Calculations on nitrosyl iodide (NOI) (space group C2/m) (start: r²SCAN) with GW (G₀W₀@r2SCAN) yield a calculated band gap of 1.86 eV. As measured, Ni2MnGa (phase not stated) has a band gap of 0 eV (metallic, no gap). With DFT (PBE), we obtain for Ni2MnGa (space group Fm-3m) a calculated band gap of 0.00 eV. With r2SCAN meta-GGA, we obtain for Ni2Rb3Cs4F11 (space group I4/mmm) a calculated band gap of 3.19 eV. With HSE06 hybrid DFT, we obtain for LaCs2IO6 (space group R-3m) a calculated band gap of 4.13 eV. With PBE0, we obtain for LiBC2O6 (space group C2) a calculated band gap of 8.68 eV. Calculations on β-silver metavanadate (space group C2/m) with r2SCAN meta-GGA yield a calculated band gap of 1.69 eV. Calculations on elpasolite Cs2NaYF6 (space group Fm-3m) with PBE0 yield a calculated band gap of 9.89 eV. With HSE06 hybrid DFT, we obtain for ThSiO4 (space group I41/a) a calculated band gap of 6.76 eV. With r2SCAN+rVV10, we obtain for MnGeF6 (space group R-3) a calculated band gap of 3.30 eV. Calculations on Os3C5O5Br7 (space group P1) with r2SCAN+rVV10 yield a calculated band gap of 0.75 eV. Measurements on NiScSb (F-43m) find a band gap of 0.38 eV (Arrhenius fit of resistivity). Calculations on half-Heusler NiScSb with HSE06 hybrid DFT yield a calculated band gap of 0.40 eV. Calculations on BiBaF6 (space group C2) with DD-RSH-CAM with spin-orbit coupling yield a calculated band gap of 4.19 eV. With HSE06 hybrid DFT, we obtain for ordered CdI0.5Cl0.5 (space group P3m1) a calculated band gap of 2.43 eV. Experimentally, CsNiCl3 (P63/mmc) has an optical gap of 3.51 eV (powder, diffuse reflectance). Calculations on cesium nickel trichloride (CsNiCl3) (space group Pm-3m) with r2SCAN+U+rVV10 yield a calculated band gap of 2.43 eV. With HSEsol, we obtain for Rb2AuAs (space group Cmcm) a calculated band gap of 1.47 eV. With r2SCAN meta-GGA, we obtain for LuAgLi2Cl6 (space group C2) a calculated band gap of 4.16 eV. With r2SCAN meta-GGA, we obtain for ScAgS2 (space group P3m1) a calculated band gap of 1.97 eV. In the lab, TiCs2I2Br4 (phase not stated) shows a band gap of 1.38 eV. With r2SCAN+rVV10, we obtain for TiCs2I2Br4 (space group I4/mmm) a calculated band gap of 1.28 eV. Calculations on ordered Sr0.5Ca0.5CuN (space group P-4m2) with HSE06 hybrid DFT yield a calculated band gap of 1.01 eV. With r2SCAN meta-GGA, we obtain for AuV3N (space group Pm-3m) a calculated band gap of 0.00 eV. Calculations on Al3PS3 (space group Cm) (start: r²SCAN) with GW (G₀W₀@r2SCAN) yield a calculated band gap of 3.07 eV. With HSE06 hybrid DFT, we obtain for Au2Cu3Na5O10 (space group P-1) a calculated band gap of 2.32 eV. Calculations on K2Te5 (space group Cmcm) with HSE06 hybrid DFT yield a calculated band gap of 0.49 eV. With DFT (PBE), we obtain for RbBS3 (space group P21/c) a calculated band gap of 2.26 eV.